Computed values

We ran PBE on the (110) surface of VCoCuAl [P4mm] (3.9 Å film) and found that its work function φ is 4.5 eV.
We ran PBEsol on Co3Al2GeO8 [Imm2] (remark: doubtful) and found that its electronic DOS in a window of about ±0.4 eV centered on the Fermi energy is 0.429 states/eV per atom and its spin polarization near the Fermi level is -4.65 %.
When WN2 [Fd-3m] is calculated with HSE06, the calculated max. energy gap near E_F is 1.334 eV and the calculated electronic gap between occupied and empty levels is 1.334 eV.
We ran PET-MAD-S 1.6+D3(BJ) (machine-learned potential) on Bi2Sb2Se3TeS2 [Pm] and found that its ΔE_f is -0.3 eV/atom.
When InBAlAs₃ (100) [Imm2] (d_slab = 9.6 Å) is calculated with r2SCAN, the surface energy is 0.6 J/m2.
When Al₃As₂Sb (100) [Imm2] (d_slab = 4.1 Å) is calculated with PBEsol, the surface energy is 0.6 J/m2.
When a neutral Co vacancy in Na₂CoAlO₄ [C2/m] (32 atoms/cell) is calculated with PBEsol, the mean outward displacement of first-shell atoms from the defect site is 0.220 Å and the maximum host-atom displacement Δr_max is 0.239 Å.
When NbRu3Al2 [Cmmm] is calculated with PET-OMat-S (machine-learned potential), the ΔE_f is -0.6 eV/atom.
When YLuNi₂Sb₂ [P4̄m2] is calculated with PBEsol (remark: doubtful: the gap is so narrow that the bands may be inverted), the effective mass of electrons is 0.73 m_0.
We ran PET-OMAD-S (machine-learned potential) on WMo (100) [Cmmm] (d_slab = 9.4 Å) and found that its surface energy is 3.9 J/m2.
We ran PBEsol on GaAlBi₂ (112̄0) [P3m1] (d_slab = 6.7 Å) and found that its E_vac − E_VBM is 4.5 eV.
We ran PBEsol on YTiGe (100) [P4/nmm] (d_slab = 6.0 Å) and found that its work function φ is 3.6 eV.
We ran HSE06 on a neutral Al vacancy (next to 3 As and 1 P) in Al₂PAs [R3m] (52 atoms/cell) and found that its calculated max. energy gap near E_F is 0.883 eV, its calculated electronic gap between occupied and empty levels is 0.315 eV and its maximum local spin moment is 0.271 μ_B.
We ran PBEsol on PtPdSi₂ (010) [Pmc2₁] (d_slab = 12.0 Å) and found that its work function φ is 4.8 eV.
When Si substituting for P in zinc-blende GaP [F-43m] (1 in 16) is calculated with PBE, the calculated max. energy gap near E_F is 1.460 eV and the calculated electronic gap between occupied and empty levels is 0.000 eV. Experimentally, undoped GaP (F-43m) has a band gap of 2.26 eV (300 K).
We ran PBEsol on LaYV₂O₈ (100) [I4̄m2] (d_slab = 10.9 Å) and found that its calculated bandgap is 2.8 eV.
We ran PBE on a neutral Pd vacancy in face-centered cubic palladium (27 atoms/cell) (remark: doubtful) and found that its electronic DOS in a window of about ±0.4 eV centered on the Fermi energy is 1.639 states/eV per atom.
We ran r2SCAN on Ba₂RuNbO₆ [P4/mmm] and found that its net spin moment is 0.1 μB per atom.
When a sheet of WTeS [C2/m] (2 layers) is calculated with PBE+D3(BJ), the average nearest-neighbour interatomic distance is 2.504 Å, the height difference Δz between the highest and lowest atoms is 10.52 Å and the average layer-to-layer distance is 6.616 Å.
We ran PBEsol on LaRu2P2 [I4/mmm] and found that its ΔE_f is -1.1 eV/atom.
We ran PBEsol on AlBN2 [R3m] and found that its a-axis length is 2.847 Å, its lattice parameter c is 14.01 Å, its crystallographic density D_x is 3.333 g/cm³, its average nearest-neighbour interatomic distance is 1.642 Å and its shortest interatomic contact is 1.519 Å.
We ran r2SCAN on Sr substituting for K in KHg2 [Imma] (1 in 8) and found that its a-axis length is 5.149 Å, its b-axis lattice constant is 7.919 Å, its lattice parameter c is 9.082 Å, its mean dopant-site bond length (CN = 16) is 3.787 Å and its volumetric strain based on volume per atom is -2.068 %.
We ran PBE on substitutional Al on the Si site (site 6 of 7) in 21R-carborundum (4.76% Al doping) and found that its a-axis length is 3.103 Å, its lattice parameter c is 53.30 Å, its mean dopant-site bond length (CN = 4) is 1.993 Å and its volumetric strain based on volume per atom is 0.793 %.
We ran SevenNet-0 (machine-learned potential) on HfTiC [R3m] and found that its atomic volume is 15 Å3/atom.